{"formula": "Al2CaSiGeO8", "sg": "P3, No. 143", "xc": "DFT (r2SCAN)", "electron band mass [m_0]": 0.47}
{"formula": "RaLi2SiSe4", "sg": "I-42m, No. 121", "xc": "DFT (PBEsol)", "bulk modulus [GPa]": 37}
{"formula": "SiC", "sg": "Cmmm", "case": "at 3 GPa", "xc": "PET-MAD-S 1.6+D3(BJ) (machine-learned potential)", "remark": "without LO-TO splitting", "maximum zone-center phonon frequency (no LO-TO splitting) [1/cm]": 1446, "measured": "SiC (3-layer polytype, F-43m) at ambient pressure: highest zone-centre phonon 795 cm⁻¹ (Raman)"}
{"formula": "Au3Ir", "sg": "I4/mmm, No. 139", "case": "on the lattice of IrPt3", "xc": "hybrid DFT (HSE06)", "DOS near E_F (about ±0.2 eV) [states/eV per atom]": 0.567, "⟨v_F⟩ [10⁵ m/s]": 4.101}
{"formula": "BeNaP", "sg": "P63/mmc, No. 194", "xc": "DFT (LDA)", "calculated E_g^dir [eV]": 1.803}
{"formula": "CuGe2Sb3", "sg": "Cm, No. 8", "xc": "DFT (r2SCAN)", "DOS near E_F (about ±0.4 eV) [states/eV per atom]": 0.162, "maximum phonon frequency at Γ (simulation cell) [1/cm]": 227.0}
{"formula": "Cu2Mg3Sr", "sg": "P6/mmm, No. 191", "case": "on the lattice of SrMg3Ag2", "xc": "rev-vdW-DF2", "calculated bandgap energy [eV]": 0.00}
{"formula": "ScBaSiF", "sg": "P4/nmm, No. 129", "xc": "hybrid DFT (HSE06)", "remark": "without LO-TO splitting", "maximum zone-center phonon frequency (no LO-TO splitting) [1/cm]": 320}
{"formula": "Cd4ZnS4Se", "sg": "R3m", "case": "+1.2% biaxial strain in the (0001) plane", "xc": "DFT (PBEsol)", "remark": "doubtful", "average high-frequency dielectric constant": 6.683, "polarization-averaged long-wavelength refractive index": 2.585}
{"formula": "Pt2NbMg", "sg": "Cmmm, No. 65", "xc": "DFT (r2SCAN)", "DOS near E_F (about ±0.4 eV) [states/eV per atom]": 0.389, "maximum phonon frequency at Γ (simulation cell) [1/cm]": 323.5}
{"formula": "Zr3Hg", "sg": "Pm-3n", "xc": "DFT (PBEsol)", "ν (Hill average)": 0.263, "longitudinal acoustic velocity (polycrystalline average) [km/s]": 4.671, "v_t (polycrystal) [km/s]": 2.650, "θ_D from elastic constants [K]": 318.0}
{"formula": "CaO", "xc": "PBEsol+D3(BJ)", "atomic volume [A^3/atom]": 13.2, "measured": "volume 13.92 Å³/atom (298 K, diffraction)"}
{"formula": "Ti3C2As", "sg": "P63/mmc, No. 194", "xc": "DFT (r2SCAN)", "enthalpy of formation [eV atom⁻¹]": -1.06}
{"formula": "AlPSiSe", "sg": "P3m1, No. 156", "xc": "HSE06+D3(BJ)", "calculated bandgap energy [eV]": 1.46}
{"formula": "NiPtGe2Si2", "sg": "R-3m, No. 166", "case": "+2.4% uniaxial strain along [0001]", "xc": "DFT (r2SCAN)", "DOS near E_F (about ±0.2 eV) [states/eV per atom]": 0.325, "strain energy per atom [meV/atom]": 1.642, "uniaxial normal stress (compression negative) [GPa]": 1.433}
{"formula": "LiRb5SOTe", "sg": "P4mm, No. 99", "xc": "mBEEF", "remark": "doubtful", "hole eff. mass (directional harmonic avg.) [m_0]": 2.388}
{"formula": "AlWO4", "sg": "Cmmm, No. 65", "case": "-1% biaxial strain in the (001) plane", "xc": "hybrid DFT (HSE06)", "DOS near E_F (about ±0.2 eV) [states/eV per atom]": 0.057, "strain energy per atom [meV/atom]": 3.392, "mean biaxial stress (tension positive) [GPa]": -5.546}
{"formula": "InAu2", "sg": "I4/mmm, No. 139", "xc": "DFT (PBEsol)", "atomic volume [A^3/atom]": 18.8}
{"formula": "NiFe3Mn4", "sg": "P4/mmm, No. 123", "xc": "DFT (r2SCAN)", "remark": "doubtful: the cells may be in different spin or electronic states, so their differences needn't come from the stated change", "DOS near E_F (about ±0.2 eV) [states/eV per atom]": 0.589, "spin polarization near E_F [%]": 27.53}
{"formula": "Hg4SSeTe2", "sg": "P-42m, No. 111", "xc": "PET-MAD-S 1.6 (machine-learned potential)", "remark": "without LO-TO splitting", "maximum zone-center phonon frequency (no LO-TO splitting) [1/cm]": 220}
{"formula": "wurtzite InSb", "case": "+0.75% uniaxial strain along [0001]", "xc": "DFT (r2SCAN)", "avg. transverse strain ε_T [%]": -0.134}
{"formula": "MgGeN2", "sg": "Cm, No. 8", "xc": "hybrid DFT (HSE06)", "calculated bandgap energy [eV]": 2.77, "measured": "MgGeN2 (Pna21): band gap 4.28 eV (film, optical transmittance)"}
{"formula": "MoVTi2N2", "sg": "Imm2, No. 44", "case": "-1% uniaxial strain along [001]", "xc": "DFT (PBEsol)", "remark": "without LO-TO splitting", "maximum zone-center phonon frequency (no LO-TO splitting) [1/cm]": 674}
{"formula": "Bi2InTlO8", "sg": "C2/m, No. 12", "xc": "DFT (r2SCAN)", "electron band mass [m_0]": 0.32}